DFT results

1. RhReAs2Te2 [P21212]: r²SCAN electronic permittivity 23.31
2. InI [Cmcm]: rev-vdW-DF2 volume 37.0 Å³ per atom [measured: volume = 37.20 Å³/atom (diffraction)]